## Zn$_2$IrGe (No. 194)
DFT (PBEsol) results
volume: 15.2 Å³ per atom

## Mg$_3$Ti$_4$ (No. 191)
DFT-LDA results
volume: 17.7 Å³ per atom

## NiPdB$_2$ (No. 31)
r2SCAN+rVV10 results
volume: 9.1 Å³ per atom

## Al$_3$NAs$_2$ (No. 119), at 16 GPa
WC results
volume: 15.5 Å³ per atom

## In$_2$Pd (No. 140), (100) in-plane biaxial strain of -1.6%
r2SCAN meta-GGA results
volume: 20.2 Å³ per atom

## POCl (No. 129)
SCAN+rVV10 results
volume: 14.5 Å³ per atom

## 2H-AlAgO$_2$, uniaxial [0001] strain of +1%
r2SCAN meta-GGA results
volume: 11.1 Å³ per atom
experimental value: unstrained AlAgO2 (P63/mmc): volume = 11.09 Å³/atom (diffraction)

## AuNb$_7$ (No. 123)
r2SCAN meta-GGA results
volume: 17.9 Å³ per atom

## BiOsBa$_2$O$_6$ (No. 148)
r2SCAN meta-GGA results
remark: not the ground state
volume: 15.4 Å³ per atom

## Nb8AsP7 (Cmm2)
MACE-MPA-0 (machine-learned potential) results
volume: 15.8 Å³ per atom

## Al$_5$WTi$_2$ (No. 47)
r2SCAN meta-GGA results
volume: 15.5 Å³ per atom

## V$_3$Te (No. 221)
r2SCAN+SOC results
volume: 15.0 Å³ per atom

## ordered SrMo$_{0.5}$W$_{0.5}$O$_3$ (No. 2)
DFT (PBEsol) results
volume: 12.4 Å³ per atom

## Sn$_2$Pb$_2$MgTe$_5$ (No. 44)
r2SCAN+rVV10+SOC results
volume: 31.6 Å³ per atom

## GaAuYMg (No. 216), uniaxial [110] strain of +2%
r2SCAN+SOC results
volume: 20.4 Å³ per atom

## Ti$_3$NbSb$_2$P$_2$ (No. 156), uniaxial [0001] strain of -1.5%
HSE06 hybrid DFT results
volume: 17.7 Å³ per atom